## α-quartz germanium oxide
hybrid DFT (HSE06) results
calculated Eg^dir: 5.53 eV
calculated band gap with SOC: 5.48 eV
expt.: band gap = 6.6 eV (hexagonal, quartz type)

## monoclinic Sc2Se2S (C2/m)
hybrid DFT (HSE06) results
calculated Eg^dir: 2.37 eV
calculated band gap with SOC: 1.41 eV

## orthorhombic zirconium oxide (ZrO2) (Pca21)
hybrid DFT (HSE06) results
calculated Eg^dir: 5.63 eV
expt.: ZrO2 (monoclinic, P21/c): smallest direct gap = 5.3 eV (electron energy loss spectroscopy)

## chalcopyrite magnesium germanium arsenide
r²SCAN+rVV10 results
calculated Eg^dir: 1.22 eV